Crystal	Space group	Method	Remark	Result	measured
BaPt2Be2	I4/mmm	PBE	-	magnetization M 0.0 μ_B/atom	-
KTl2CuO2	Pnnm	HSE06	-	computed energy gap 1.0 eV	-
EuCuP	I41md	r2SCAN	-	modulus of rigidity 55 GPa; Young's modulus E 135 GPa	-
RbBBrF₃	C2/m	DD-r2SCANH with spin-orbit coupling	-	excess of the smallest direct bandgap over the fundamental bandgap at the DD-r2SCANH level 0.00 eV	-
Y₃Au₃Bi₄ intermetallic	I-43d	r2SCAN	-	formation energy -0.8 eV atom⁻¹	-
MgFeCl4	Fdd2	r2SCAN+U	-	cell volume per atom 21 Å3/atom	-
ZrCdZn intermetallic	P6₃/mmc	r2SCAN	-	crystal density 7.79 g/cm³; cohesive energy E_c 2.93 eV atom⁻¹; density of states at the Fermi energy 0.714 per eV per atom	-
NaK₂IF₂	Pnma	HSE06	-	computed E_g (direct) 3.68 eV	-
YPtSn intermetallic	F-43m	PBE	-	cell volume per atom 25 Å3/atom	-
calcium neptunium fluoride (CaNpF₆)	P-6m2	r2SCAN	the magnetic order is undecided	maximum on-site magnetic moment 2.54 μ_B; saturation magnetization 0.35 T; energetic preference for ferromagnetism over the lowest-lying alternative ordering 0.0 meV per magnetic atom	-
manganese titanium telluride (MnTi₂Te₆)	P-3m1	r2SCAN+rVV10	-	crystal density 6.21 g/cm³; E_hull (compound itself excluded from the hull) 10 meV per atom; cohesive energy E_c 3.83 eV atom⁻¹; density of states at the Fermi energy 0.49 per eV per atom	-
tusionite (MnSnB₂O₆)	-	r2SCAN+U	-	crystal density 4.77 g/cm³; E_hull (compound itself excluded from the hull) -22 meV per atom	density = 4.78 g/cm³ (tusionite, dolomite type, calculated from cell, X-ray)
MnF2	Pbcn	r2SCAN+U	-	crystal density 3.98 g/cm³	density = 3.99 g/cm³ (orthorhombic high-pressure phase (II), X-ray density, X-ray diffraction)
PbVO3	P4mm	r2SCAN	-	cell volume per atom 14 Å3/atom	volume = 13.53 Å³/atom (300 K, diffraction)
LaCuBi2	P4/nmm	r2SCAN	-	magnetization M 0.0 μ_B/atom	-
α-Cr₂SrO₄	-	r2SCAN+U	-	maximum on-site magnetic moment 2.43 μ_B; saturation magnetization 0.00 T; energetic preference for ferromagnetism over the lowest-lying alternative ordering -30 meV per magnetic atom	-
niobium telluride (Nb₅Te₄)	I4/m	PBE	-	formation energy -0.4 eV atom⁻¹	-
strontium zirconium ruthenium oxide (Sr₄ZrRu₃O₁₂)	P2₁/c	r2SCAN	-	cell volume per atom 13 Å3/atom	-
BeSrGeO₄	Cc	r2SCAN	-	cell volume per atom 13 Å3/atom	-
FeSr₄OS₄	P6₃mc	r2SCAN	-	maximum on-site magnetic moment 2.90 μ_B; saturation magnetization 0.00 T; energetic preference for ferromagnetism over the lowest-lying alternative ordering -10 meV per magnetic atom	-
sodium cobalt oxide (Na₂CoO₃)	Cmc2₁	HSE06	-	magnetization M 0.0 μ_B/atom	-
CuPt-type AlInP₂	-	HSEsol	-	computed energy gap 1.9 eV	Al0.5In0.5P (alloy, F-43m): smallest direct gap = 2.61 eV (film, 6e+17 carriers per cm³, p-type cladding layer in laser structure, photoreflectance)
Cs4Cu2Fe4O9	P-1	r2SCAN+rVV10	-	cell volume per atom 19 Å3/atom	-
CaCO3	R32	r2SCAN	-	formation energy -2.4 eV atom⁻¹	CaCO3 (marble (calcite), R-3c): formation enthalpy = -1207 kJ/mol (298 K)
CsCrO2	Pna21	r2SCAN+U+rVV10	-	magnetization M 0.8 μ_B/atom	-
YNbCo₄Sn₂ intermetallic	P4/mmm	r2SCAN	-	formation energy -0.2 eV atom⁻¹	-
potassium gallium oxide (KGa₃O₅)	R32	r2SCAN	-	computed E_g (direct) 3.77 eV	-
Co3Mn7O16	Pm	r2SCAN+U	-	crystal density 5.11 g/cm³	-
CdTl₂SiTe₄	I-42m	HSE06	-	computed E_g (direct) 1.06 eV	-
HfIr3B2	P6/mmm	PBE	-	computed energy gap 0.0 eV	-
MnAsO₄	C2/c	r2SCAN	-	crystal density 4.56 g/cm³; E_hull (compound itself excluded from the hull) 7 meV per atom; cohesive energy E_c 4.55 eV atom⁻¹	-
rubidium vanadium fluoride (Rb₂VF₆)	I4/mmm	r2SCAN+U fit to orders, Monte Carlo	-	Curie temperature from energy mapping 0.0 K	-